Simulation summary

rock-salt SrSe in Fm-3m
functional: DFT-HSE06
theoretical band gap: 3.1 eV
measured: optical gap = 3.73 eV (NaCl type, 300 K, absorption edge)

Ba3Ca2Bi2O2 in P-4m2, on the lattice of Sr3Ca2Bi2O2
functional: DFT-r2SCAN
remark: without LO-TO splitting
highest zone-center phonon frequency: 388 cm⁻¹

Ba1 Lu4 O8 Pb1 in #38, (001) biaxial strain, ε = -1.5%
functional: r²SCAN+rVV10+SOC
theoretical smallest direct gap: 3.139 eV

Al2 Fe3 Ge1 in #164
functional: DFT-r2SCAN
remark: doubtful
elastic constant C44: -651.7 GPa
largest spin moment on one atom: 1.121 μB

Ca1 F6 Na1 Sc1 in #143
functional: TASK
remark: doubtful
mean electron effective mass: 6.18 electron masses

beryllium selenide (BeSe) in #136, uniaxial ε_[001] = +2%, ε_⊥ = 0
functional: DFT-PBEsol
energy relative to the unstrained cell: 3.078 meV/atom
uniaxial stress, positive in tension: 2.965 GPa

B2 Br2 O3 Sn1 in #157
functional: r²SCAN+rVV10
mean electron effective mass: 1.50 electron masses

perovskite Ti₃AlC
functional: DFT-r2SCAN
Poisson's ratio (Hill average): 0.228
longitudinal speed of sound in a polycrystal: 8.541 km/s
transverse speed of sound in a polycrystal: 5.067 km/s
elastic Debye temperature: 685.0 K
measured: Poisson's ratio = 0.25 (powder)

Al2 As2 In4 N1 Sb3 in #6
functional: PET-OMat-S (machine-learned potential)
volume: 28 Å³ per atom

MgTlF₃ fluoroperovskite, external pressure of 4 GPa
functional: DFT-PBEsol
volume: 13 Å³ per atom

cobalt diboride (CoB₂) in #59
functional: DFT (LDA)
theoretical band gap: 0.0 eV

Ag1 Au2 Ca6 Mg3 in #65
functional: DFT-r2SCAN
longitudinal speed of sound in a polycrystal: 3.665 km/s
transverse speed of sound in a polycrystal: 1.994 km/s
elastic Debye temperature: 219.7 K

InGa5P4As2 in P3m1
functional: DFT-PBEsol
transverse speed of sound in a polycrystal: 3.075 km/s
elastic Debye temperature: 364.1 K

S1 Sb2 Sc2 Se3 Te2 in #8
functional: r²SCAN+D3(BJ)
formation energy: -1.1 eV per atom

Li1 Rb1 Se2 Zn1 in #119
functional: PBEsol+D3
mean electron effective mass: 0.18 electron masses

Bi1 Hf1 Rh1 in #216
functional: N12
elastic constant C44: 56.46 GPa
Poisson's ratio (Hill average): 0.315
longitudinal speed of sound in a polycrystal: 4.082 km/s
transverse speed of sound in a polycrystal: 2.123 km/s
elastic Debye temperature: 255.6 K

Sn4Te3Se in C2
functional: DFT-r2SCAN
volume: 32 Å³ per atom

Ca1 Ge1 H1 In1 in #156
functional: PET-MAD-S 1.6 (machine-learned potential)
volume: 20 Å³ per atom

Cu1 Hf1 Ti1 in #107
functional: DFT-HSE06
remark: doubtful: it includes the strain energy of another functional's geometry
formation energy: -0.1 eV per atom

O4 Sn1 W1 in #65
functional: DFT-PBEsol
density: 8.491 g/cm³
mean distance to the nearest neighbour: 2.003 Å
lattice constant a: 6.798 Å
lattice constant b: 7.011 Å
lattice constant c: 3.008 Å
mean distance from the Sn site to its 6 nearest neighbours: 2.100 Å

Cu2 Nb6 Ni1 Pt3 in #12
functional: PET-OMat-S (machine-learned potential)
transverse speed of sound in a polycrystal: 2.579 km/s
elastic Debye temperature: 343.0 K

ordered ZrIn₀.₅Al₀.₅ in #65
functional: DFT-PBEsol
formation energy: -0.4 eV per atom

LaTaO4 in I41/amd, on the lattice of LaVO4
functional: DD-RSH-CAM
theoretical band gap: 8.0 eV

Ni1 Pt1 S4 in #12
functional: r²SCAN+D3(BJ)
density of states within about 0.2 eV of the Fermi level: 0.269 states/eV per atom

Ca2 Ni1 Pd1 Zn1 in #44, (001)-plane biaxial strain: +3%, cell clamped out of plane
functional: PET-OMat-S (machine-learned potential)
lowest optical phonon at the zone centre (negative if imaginary): 88.09 cm⁻¹

Ag1 Pd1 in #187
functional: DFT-r2SCAN
lowest optical phonon at the zone centre (negative if imaginary): 76.76 cm⁻¹
resistivity from phonons at 300 K (in the basal plane): 3.951 μΩ cm
resistivity from phonons at 300 K (along c): 2.882 μΩ cm
electron-phonon coupling constant λ: 0.149
electrons' mean free path at 300 K: 34.52 nm

Pb3TeO4I2 in Amm2
functional: r²SCAN+rVV10
mean electron effective mass: 0.39 electron masses

Ir3 Rh1 in #65
functional: PET-MAD-S 1.6 (machine-learned potential)
volume: 14 Å³ per atom

Ag2 Ca1 In1 in #225
functional: DFT-PBEsol
volume: 21 Å³ per atom

Ga2 In1 Sn1 in #225
functional: DFT-PBEsol
mean Fermi velocity: 12.95 10⁵ m/s
Drude plasma energy (mean over directions): 10.71 eV
resistivity times mean free path, ρλ (mean over directions): 6.430 10⁻¹⁶ Ω m²

Cs1 Na2 Sb1 in #225
functional: DFT-PBEsol
formation energy: -0.4 eV per atom

K1 Li1 Te1 in #187
functional: SevenNet-0 (machine-learned potential)
bulk modulus: 20 GPa